V-Ni-Pt compound V$_6$NiPt$_3$ [Amm2]
functional: PET-OMat-S (machine-learned potential)
mean atomic volume: 14 Å³/atom

GeSiCSn [Pmm2], (010) surface, 16.9 Å film
functional: MACE-MPA-0 (machine-learned potential)
surface energy: 0.9 J/m^2

indium gallium antimonide In$_2$GaSb$_3$ [C2/m]
functional: r2SCAN meta-GGA
electronic DOS in a window of about ±0.4 eV centered on the Fermi energy: 0.575 states/eV per atom

Sr$_2$Si$_2$S$_5$O [I4/mmm]
functional: SevenNet-l3i5 (machine-learned potential)
mean atomic volume: 19 Å³/atom

Mg4PdZn2 [R-3m], (0001) surface, 14.4 Å film
functional: r2SCAN meta-GGA
electronic DOS in a window of about ±0.2 eV centered on the Fermi energy: 0.358 states/eV per atom

titanium manganese sulfide TiMn$_2$S$_6$ [C2/m], 2D form, 2 layers thick
functional: HSE06 hybrid DFT
net spin moment: 0.7 Bohr magnetons per atom

Mg-Zr-Rh-Cu compound MgZrRhCu [F$\bar{4}$3m], scandium dopant on a zirconium site, 1 of 8 replaced
functional: PET-OMAD-S (machine-learned potential)
ΔE$_{sub}$: -0.2 eV

rubidium silver sulfide RbAgS$_3$, slab cut parallel to the (001) plane, thickness ≈ 10 Å, indices referred to the ordered cell, Te substituted for the outermost S
functional: r2SCAN meta-GGA
electron affinity (EA): 3.4 eV

calcium silver antimonide CaAgSb [Pnma]
functional: DFT (PBEsol)
mean atomic volume: 24 Å³/atom
observed: volume 24.75 Å³/atom (diffraction)

Pt$_5$S$_4$Se$_6$ [P$\bar{3}$m1], neutral platinum self-interstitial, 60-atom supercell, referenced to the pure elements
functional: r2SCAN-L
remark: doubtful: it includes the strain energy of another functional's geometry
E$_f$: 1.7 eV

Cd$_2$SeTe [Pmc2$_1$]
functional: DFT (PBEsol)
E$_{form}$: -0.5 eV/atom

HfZrZn4 [F-43m], neutral Zn vacancy, 24-atom cell
functional: LAK
electronic DOS in a window of about ±0.4 eV centered on the Fermi energy: 0.896 states/eV per atom